Calculated properties

| crystal | symmetry | system | theory | volume [Å³ per atom] | measured |
|---|---|---|---|---|---|
| Ti2ScKO6 | P4/mmm, No. 123 | - | DFT (r2SCAN) | 11.3 | - |
| Cu2O | Pn-3m | - | PBE+U | 13.9 | volume = 12.96 Å³/atom (diffraction) |
| ordered InP0.25As0.5Sb0.25 | I-42m, No. 121 | - | GFN1-xTB (tight binding) | 29.1 | - |
| galena (PbS) | Fm-3m | +3.6% uniaxial strain along [111] | DFT (PBE) | 27.4 | unstrained PbS (Fm-3m): volume = 25.86 Å³/atom (120 K, diffraction) |
| Cd2Ni3Pd3N2 | P4mm, No. 99 | - | DFT (PBEsol) | 12.8 | - |
| La3Sc | Imm2 | -2.4% uniaxial strain along [010] | DFT (r2SCAN) | 34.0 | - |
| Ge2C | P3m1, No. 156 | - | MACE-MPA-0 (machine-learned potential) | 15.2 | - |
| ordered CuGa0.5Al0.5O2 | P-3m1, No. 164 | (0001) in-plane biaxial strain of -1.2% | SevenNet-l3i5 (machine-learned potential) | 10.6 | - |
| ZrTi2N3 | I4/mmm | - | DFT (PBE) | 10.6 | - |
| WZ InP | - | - | PBE+D4 | 25.8 | InP (F-43m): volume = 25.27 Å³/atom (diffraction) |
| MnCo | Pm-3m, No. 221 | - | RPBE | 11.9 | - |
| clausthalite (PbSe) | - | - | vdW-DF2 | 33.4 | volume = 28.45 Å³/atom (120 K, diffraction) |